DFT results

Calculations on rhombohedral InAl4P4Sb (R3m) (under uniaxial strain of -1.5% in the [11-20] direction) with HSE yield a calculated lowest direct band-gap energy E_dir of 1.357 eV. Calculations on orthorhombic Sr4SiGeO8 (F222) (under +0.75% shear between [100] and [001]) with HSE yield a calculated lowest direct band-gap energy E_dir of 5.483 eV, a strain energy of 0.087 meV/atom and a shear stress τ of 0.237 GPa. With r2SCAN+D3(BJ), we obtain for tetragonal ordered Na0.5Li1.5S (P-4m2) a calculated lowest direct band-gap energy E_dir of 3.961 eV. Calculations on rhombohedral CsBrF6 (R-3m) (+2.25% (11-20) biaxial strain) with HSE yield a calculated lowest direct band-gap energy E_dir of 5.335 eV. Calculations on BeCdSeTe (Pmm2) with HSE yield a calculated lowest direct band-gap energy E_dir of 1.843 eV. Calculations on CsInS2 (C2/c) (on the lattice of CsGaS2) with r²SCAN yield a calculated lowest direct band-gap energy E_dir of 3.114 eV. With HSE06+D3(BJ), we obtain for monoclinic ScSb3Se4Te2 (Pm) a calculated lowest direct band-gap energy E_dir of 1.005 eV and a harmonic mean of the directional hole effective masses of 0.188 m0. Calculations on ZnSiN2 (R-3m) (+1.6% uniaxial strain along [0001]) with PBEsol+D3(BJ) yield a calculated lowest direct band-gap energy E_dir of 3.007 eV. Calculations on monoclinic Li2In2Se3Te (C2) with LDA yield a calculated lowest direct band-gap energy E_dir of 1.443 eV. Calculations on triclinic LiAgHgSiSe3Te (P1) with HSE yield a calculated lowest direct band-gap energy E_dir of 1.489 eV. When N2 (Pa-3) is measured, the optical gap is 8.5 eV (film, 6 K, VUV absorption). Calculations on orthorhombic N (Immm) (at p = 3 GPa) with rev-vdW-DF2 yield a calculated lowest direct band-gap energy E_dir of 6.940 eV. With HSE, we obtain for rhombohedral In2Al3Sb4As (R3m) a calculated lowest direct band-gap energy E_dir of 0.563 eV and a harmonic mean of the directional hole effective masses of 0.162 m0. With HISS, we obtain for orthorhombic Rb2Pd3Se4 (Fmmm) (lattice fixed to that of Cs2Pd3Se4) a calculated lowest direct band-gap energy E_dir of 2.321 eV. Calculations on orthorhombic Ga2Al4N3As3 (Pmm2) with TASK yield a calculated lowest direct band-gap energy E_dir of 0.397 eV. With LDA, we obtain for rhombohedral Cu3TaS3Te (R3m) a calculated lowest direct band-gap energy E_dir of 2.034 eV. With r2SCANh+SOC, we obtain for monoclinic In2SnI4 (C2/m) (at p = 2 GPa) a calculated lowest direct band-gap energy E_dir of 0.931 eV. With HSEsol, we obtain for ScSnSbTe4 (R3m) (-2% uniaxial strain along [0001]) a calculated lowest direct band-gap energy E_dir of 0.618 eV. Calculations on trigonal In5AlP4As2 (P3m1) with GW (G0W0 from HSE06) yield a calculated lowest direct band-gap energy E_dir of 1.410 eV. Calculations on KBa2SbO5 (Immm) (on the lattice of KBa2BiO5) with revPBE0 yield a calculated lowest direct band-gap energy E_dir of 4.544 eV. Calculations on tetragonal Al5P2AsN2 (I-4m2) (at p = 6 GPa) with LDA yield a calculated lowest direct band-gap energy E_dir of 1.632 eV. With M11-L, we obtain for tetragonal ordered CdS0.6Te0.4 (I-4m2) (-2.25% strain along the [001] axis, no transverse cell relaxation) a calculated lowest direct band-gap energy E_dir of 1.258 eV. Calculations on tetragonal Sr2Se3 (I41md) with r²SCAN yield a calculated lowest direct band-gap energy E_dir of 0.699 eV. With DD-RSH-CAM, we obtain for orthorhombic AlB2N3 (Imm2) (-1% (010) biaxial strain) a calculated lowest direct band-gap energy E_dir of 5.555 eV. With HSE06+D3(BJ), we obtain for rhombohedral Al4TeSeS2 (R3m) a calculated lowest direct band-gap energy E_dir of 2.052 eV.